Calculated properties

When tetragonal Mg<sub>4</sub>TcIn<sub>8</sub>Sn<sub>3</sub>As<sub>16</sub> (I-4m2, No. 119) is calculated with r2SCAN+rVV10, the E<sub>f</sub> is -0.3 eV atom⁻¹.
We ran r2SCAN+rVV10 on MnNbSe5 (P21/m) and found that its E<sub>f</sub> is -0.7 eV atom⁻¹.
When monoclinic La<sub>2</sub>IrGe<sub>2</sub> (C2/m, No. 12) is calculated with DFT-r2SCAN, the E<sub>f</sub> is -0.9 eV atom⁻¹.
We ran DFT-r2SCAN on MoGe63 (P-43m) and found that its E<sub>f</sub> is 0.0 eV atom⁻¹.
We ran DFT-r2SCAN on triclinic Ag<sub>8</sub>Zn<sub>4</sub>Sc<sub>3</sub>NbF<sub>28</sub> (P1, No. 1) and found that its E<sub>f</sub> is -2.6 eV atom⁻¹.
When orthorhombic Sb<sub>3</sub>O<sub>7</sub>F (Cmmm, No. 65) is calculated with DFT-r2SCAN, the E<sub>f</sub> is -1.5 eV atom⁻¹.
We ran DFT-r2SCAN on monoclinic Ti<sub>3</sub>SnO<sub>7</sub> (P2<sub>1</sub>, No. 4) and found that its E<sub>f</sub> is -2.9 eV atom⁻¹.
When kawazulite (Bi<sub>2</sub>Te<sub>2</sub>Se) is calculated with r2SCAN+D4, the E<sub>f</sub> is -0.3 eV atom⁻¹. Experimentally, it has a formation enthalpy of -101.6 kJ/mol (powder, 298 K, EMF of concentration cells).
We ran DFT-r2SCAN on rhombohedral Ta<sub>3</sub>Co<sub>5</sub> (R-3m, No. 166) and found that its E<sub>f</sub> is -0.1 eV atom⁻¹.
When Fe5B2 (Cmmm) is calculated with DFT-r2SCAN, the E<sub>f</sub> is -0.2 eV atom⁻¹.
We ran DFT-r2SCAN on monoclinic Ag<sub>2</sub>B<sub>2</sub>TeS<sub>3</sub> (C2, No. 5) and found that its E<sub>f</sub> is -0.2 eV atom⁻¹.
When tetragonal Li<sub>2</sub>BaSnS<sub>4</sub> (I-42m, No. 121) is calculated with r2SCAN+rVV10, the E<sub>f</sub> is -1.5 eV atom⁻¹.
When orthorhombic Hg<sub>2</sub>CdSe<sub>2</sub>S (Cmc2<sub>1</sub>, No. 36) is calculated with HSE06+D3, the E<sub>f</sub> is -0.4 eV atom⁻¹.
We ran DFT-r2SCAN on hexagonal ScCu<sub>2</sub>Zn (P6<sub>3</sub>/mmc, No. 194) and found that its E<sub>f</sub> is -0.3 eV atom⁻¹.
When velikite (Cu<sub>2</sub>HgSnS<sub>4</sub>) is calculated with DFT-r2SCAN, the E<sub>f</sub> is -0.4 eV atom⁻¹.
When Zr36B (P-3m1) (no spin) is calculated with DFT-r2SCAN, the E<sub>f</sub> is 0.0 eV atom⁻¹.